DFT results

Compound & Symmetry & Method & Compression modulus [GPa] & experiment \\
\hline
TiGaIn$_{3}$Fe$_{6}$MnO$_{18}$ & P3 & r²SCAN+U & 195 & - \\
Cu3PS4 & Pmn21 & DFT-r2SCAN & 88 & - \\
Mn$_{2}$BaP$_{2}$ & I4/mmm & DFT-r2SCAN & 55 & - \\
Cu$_{2}$PtPd & Fm$\bar{3}$m & DFT-r2SCAN & 195 & - \\
ordered Zr$_{0.5}$Ti$_{2.5}$Sb & P$\bar{4}$m2 & DFT-PBEsol & 126 & - \\
NiTlCs$_{2}$Cl$_{6}$ & P4/mmm & r²SCAN+rVV10 & 35 & - \\
TiIn$_{12}$Fe$_{7}$Cu$_{4}$O$_{33}$ & P$\bar{6}$ & r²SCAN+U & 176 & - \\
cotunnite-type ZrO$_{2}$ & - & DFT-PBEsol & 247 & bulk modulus = 316 GPa (OII) \\
CoLaO$_{3}$ & P2$_{1}$/m & r²SCAN+U & 169 & CoLaO3 (R-3c): bulk modulus = 134 GPa (powder, 120 K, neutron diffraction to 6 GPa) \\
RuTiO$_{4}$ & I4$_{1}$/a & DFT-r2SCAN & 252 & - \\
Be$_{4}$MgCaP$_{4}$ & P$\bar{3}$m1 & DFT-r2SCAN & 89 & - \\
Fe$_{2}$RbS$_{3}$ & Cmcm & r²SCAN+rVV10 & 24 & - \\
WHfMn$_{2}$O$_{6}$ & P1 & r²SCAN+U & 160 & - \\
Ni$_{6}$HgO$_{7}$ & P$\bar{3}$m1 & r²SCAN+U & 189 & - \\
Sn$_{3}$Li$_{2}$S$_{4}$ & R$\bar{3}$m & r²SCAN+rVV10 & 53 & - \\
HMnPd$_4$ & Amm2 & DFT-r2SCAN & 165 & - \\
Mg$_{2}$BaO$_{3}$ & Immm & DFT-r2SCAN & 117 & - \\
ZnRe$_{3}$Zr$_{2}$ & P6$_{3}$/mmc & DFT-r2SCAN & 223 & - \\
Th$_{2}$FeRuC$_{2}$H$_{2}$ & Pmmm & DFT-r2SCAN & 163 & - \\
Sn$_{9}$Au$_{6}$Li & P3m1 & DFT-r2SCAN & 73 & - \\
CoLi$_{2}$O$_{3}$ & Fddd & r²SCAN+U & 133 & - \\
Fe$_{4}$Cu$_{3}$BiO$_{12}$ & R$\bar{3}$ & DFT-r2SCAN & 203 & - \\
MnFe & Imma & DFT-r2SCAN & 109 & - \\
NiCoO3 & R3 & r²SCAN+U & 228 & - \\
NiCo$_{4}$ & P2$_{1}$/m & DFT-r2SCAN & 227 & - \\
Sn$_{3}$Ca$_{9}$O & P4/mmm & DFT-r2SCAN & 39 & - \\
FeSrN & Cmcm & DFT-r2SCAN & 57 & - \\
Pd$_{2}$RhCo$_{2}$Fe & Amm2 & DFT-r2SCAN & 188 & - \\
pyrite FeS2 & Pa-3 & DFT-r2SCAN & 155 & bulk modulus = 147.9 GPa (pyrite, from single-crystal elastic constants) \\
Ti$_{3}$CrLi$_{2}$N$_{6}$ & Pm & DFT-r2SCAN & 141 & - \\
VCd$_{2}$SbO$_{6}$ & P2$_{1}$/c & r²SCAN+U & 188 & - \\
tetragonal MnLiO$_{2}$ & I4$_{1}$/amd & r²SCAN+U & 113 & - \\